DFT results

In3AlAs3Sb (R3m) by vdW-DF2 -> lowest optical phonon at the zone centre (negative if imaginary) 29.86 cm⁻¹
L12 Pt3Ag (Pm-3m), +1% uniaxial strain parallel to [110] by EAM (force field) -> volume 15.1 Å³ per atom [observed: unstrained Pt3Ag (Pm-3m): volume = 14.83 Å³/atom (diffraction)]
GaAl2As3 (C222) by DSH -> theoretical smallest direct gap 2.175 eV
Cd2Mg3ZnSe6 (P1) by GGA-PBEsol (remark: without LO-TO splitting) -> highest zone-center phonon frequency 290 cm⁻¹
Ni4TeS3 (Pm), +0.75% uniaxial strain parallel to [100] by PBEsol+DMFT -> theoretical band gap 0.00 eV
ScAlGe (P-62m) by PET-OMat-S (machine-learned potential) -> elastic constant C44 41.34 GPa, Poisson's ratio (Hill average) 0.283, longitudinal speed of sound in a polycrystal 5.624 km/s, transverse speed of sound in a polycrystal 3.095 km/s, elastic Debye temperature 390.1 K
Hg3Zn2Te5 (I-4m2), -1.2% uniaxial strain parallel to [001] by GGA-PBEsol -> energy relative to the unstrained cell 0.405 meV/atom, uniaxial stress, positive in tension -0.335 GPa
In2SeMoO8 (Cmmm) by HISS (remark: doubtful) -> mean electron effective mass 0.68 electron masses
Au3Zn (P4/mmm) by r²SCAN -> density of states within about 0.2 eV of the Fermi level 0.268 states/eV per atom, mean Fermi velocity 11.61 10⁵ m/s, Drude plasma energy (mean over directions) 8.540 eV, Drude plasma energy (in the basal plane) 8.607 eV, Drude plasma energy (along c) 8.405 eV, resistivity times mean free path, ρλ (mean over directions) 9.063 10⁻¹⁶ Ω m²
Nb3In (P4/mmm) by GGA-PBEsol (remark: doubtful) -> density of states within about 0.2 eV of the Fermi level 0.642 states/eV per atom, mean Fermi velocity 3.093 10⁵ m/s
Ag2CuAl9 (P-3m1) by r²SCAN+SOC -> volume 15.9 Å³ per atom
TaSi (Pnma), uniaxially strained by +1% along [001], zero transverse strain by HSE06 (remark: without LO-TO splitting) -> highest zone-center phonon frequency 443 cm⁻¹
Zn3SSeTe (Imm2) by WC -> theoretical band gap 1.10 eV
L12 TiPd3, +2% equibiaxial strain in (001), other strain components zero by WC -> density of states within about 0.2 eV of the Fermi level 0.669 states/eV per atom, mean Fermi velocity 1.913 10⁵ m/s, energy relative to the unstrained cell 17.18 meV/atom, mean in-plane stress, positive in tension 8.523 GPa
RuPt4 (I4/m) by SevenNet-l3i5 (machine-learned potential) -> lowest optical phonon at the zone centre (negative if imaginary) 77.54 cm⁻¹
SnPbSi (P-3m1), using the SnGeSi cell parameters by HSEsol+SOC -> density of states within about 0.2 eV of the Fermi level 0.250 states/eV per atom
BaSrCu4O6 (C2/m) by r²SCAN (remark: doubtful: differences from other cells or methods may come from unequal k-meshes, smearings or other settings) -> highest zone-centre vibration of the computed cell 605.6 cm⁻¹
cubic ScN, ε_biax = -1.5% in the (110) plane by AM05 -> density of states within about 0.2 eV of the Fermi level 0.030 states/eV per atom
alpha-Sn, ε_biax = -1.2% in the (001) plane by LDA -> density of states within about 0.2 eV of the Fermi level 0.062 states/eV per atom, energy relative to the unstrained cell 1.991 meV/atom, mean in-plane stress, positive in tension -0.798 GPa
FeCoNi2 (P4/mmm), ε_biax = +1% in the (001) plane by MACE-MPA-0 (machine-learned potential) -> lowest optical phonon at the zone centre (negative if imaginary) 179.2 cm⁻¹
TiPdAu2 (Pmmn) by r²SCAN -> volume 16.1 Å³ per atom
WGa (Cmcm) by GGA-PBEsol -> formation energy 0.21 eV per atom
Zr6Se3S (Amm2) by r²SCAN+D3(BJ) -> density 6.494 g/cm³, mean distance to the nearest neighbour 2.705 Å, lattice constant a 5.090 Å, lattice constant b 5.090 Å, lattice constant c 16.11 Å, mean distance from Se to its 5 nearest neighbours 2.744 Å
Au2CdSiSeTe3 (Cm) by BEEF-vdW (remark: doubtful: the gap is so narrow that the bands may be inverted) -> hole mass (harmonic mean over directions) 0.135 m_e